Simulation summary

We ran r2SCAN on monoclinic Sr₃PdZn₃ (space group C2/m, monoclinic) and found that its formation energy is -0.36 eV per atom.

When rhombohedral CaGeF₆ (space group R-3, rhombohedral) is calculated with r2SCAN, the gap slope with pressure is -4.1 meV/GPa, the calculated gap slope with log volume is 0.04 eV, the calculated least direct gap slope with log volume is -1.27 eV and the hydrostatic bulk modulus is 8.8 GPa.

When orthorhombic BaNi₂Al₃ (space group Cmcm, orthorhombic) is calculated with r2SCAN, the resistivity times mean free path along worst axis is 28.1 ×10⁻¹⁶ Ω m².

We ran r2SCAN on tetragonal Mg₂Rh₅SnP₂ (space group P4/mbm, tetragonal) and found that its mean Bader basin volume (Mg) is 5.7 Å³, its mean Bader basin volume (Rh) is 18.9 Å³, its mean Bader basin volume (Sn) is 17.5 Å³ and its mean Bader basin volume (P) is 13.7 Å³.

We ran r2SCAN on tetragonal Nb₂MoGa₂ (space group P4/mbm, tetragonal) and found that its bulk modulus is 192 GPa.

We ran r2SCAN on hexagonal CaCdPH (space group P6₃mc, hexagonal) and found that its volume is 19.0 Å³ per atom.

When rhombohedral FeInF₆ (space group R-3, rhombohedral) is calculated with r2SCAN+U, the Curie Weiss temperature is -24 K.

We ran r2SCAN on trigonal BaLaPd₂Zn₂ (space group P-3m1, trigonal) and found that its states at the Fermi level per eV per atom of its element (Ba 5d) is 0.90, its states at the Fermi level per eV per atom of its element (La 5d) is 1.36, its states at the Fermi level per eV per atom of its element (La 4f) is 0.10, its states at the Fermi level per eV per atom of its element (Pd 4d) is 0.14 and its states at the Fermi level per eV per atom of its element (Zn 3d) is 0.008.

Experiment gives CrNbO4 (alloy, P42/mnm) a band gap of 2.39 eV (UV-vis diffuse reflectance). When CrNbO4 (space group C2/m) is calculated with HSE06, the calculated least direct gap is 4.33 eV.

We ran r2SCAN+rVV10 on triclinic chromium tritelluride (CrTe₃) (space group P-1, triclinic) and found that its states at Fermi level with spin-orbit coupling is 0.23 per eV per atom.

When tetragonal V₂Rh₉Pt (space group P4/mmm, tetragonal) is calculated with r2SCAN, the width of hyperbolic range is 0.00 eV and the mean interband ε2 from 800 to 2500 nm is 101.

We ran r2SCAN on tetragonal Sc₅Si₂Bi (space group I4/mcm, tetragonal) and found that its formation energy is -0.75 eV per atom.

When tetragonal Ni₂RhPtGe₂ (space group P4mm, tetragonal) is calculated with r2SCAN, the formation energy is -0.41 eV per atom.

When trigonal RbLaMgCl₆ (space group P-31c, trigonal) is calculated with r2SCAN+rVV10, the calculated least direct gap is 5.25 eV.

When CuSeO3 (space group P-1) is calculated with r2SCAN shifted to the HSE06 gap, the onset of direct absorption at 1 per μm is 3.17 eV, the calculated onset above band gap is 0.03 eV, the onset of direct absorption at 10 per μm is 3.68 eV, the direct absorption at 589 nm is 0.00 per μm and the efficiency of an ideal solar cell 0.5 μm thick by direct absorption is 2.9 %.

When cubic HoPd₂Sn (space group Fm-3m, cubic) is calculated with r2SCAN, the shear modulus is 26.7 GPa, the Young's modulus is 74.7 GPa, the Poisson ratio is 0.40, the density is 10.9 g/cm³, the hydrostatic bulk modulus is 123 GPa and the universal anisotropy index is 0.05.

We ran r2SCAN on tetragonal NaRhBi (space group P4/nmm, tetragonal) and found that its states at Fermi level with spin-orbit coupling is 0.70 per eV per atom.

When orthorhombic NaTl₂Br₃ (space group Immm, orthorhombic) is calculated with r2SCAN+rVV10, the electron density of states mass is 0.70 m_e, the effective density of conduction states at 300 K is 1.5e+19 per cm³, the distance to the next conduction band is 0.96 eV, the hole mass is 0.73 m_e, the hole density of states mass is 1.3 m_e and the effective density of valence states at 300 K is 3.7e+19 per cm³.

We ran r2SCAN on Mg2Pd3Ga (space group P-3m1) and found that its calculated band gap is 0.00 eV.

We ran r2SCAN+U on Ba2AlCr2F11 (space group P32) and found that its magnetic moment is 0.00 μB per atom.

We ran r2SCAN + SOC on Na2HgSnCl6 (space group R3) and found that its valence spin splitting is 3 meV, its valence spin splitting coefficient α is 0.05 eV Å, its conduction spin splitting is 0.00 meV and its conduction spin splitting coefficient α is 0.05 eV Å.

We ran r2SCAN on monoclinic Ba₃RhIn₂ (space group C2/c, monoclinic) and found that its mean Bader charge (Ba) is 1.09 e, its mean Bader charge (Rh) is -1.35 e and its mean Bader charge (In) is -0.95 e.

We ran r2SCAN on tetragonal Sr₂Au₃Zn₄Al (space group P-4m2, tetragonal) and found that its permittivity at 633 nm (ε1) is -14 and its permittivity at 633 nm (ε2) is 17.

We ran HSE06 on trigonal Cs₃InCr₂Cl₉ (space group P-3m1, trigonal) and found that its calculated band gap is 0.00 eV.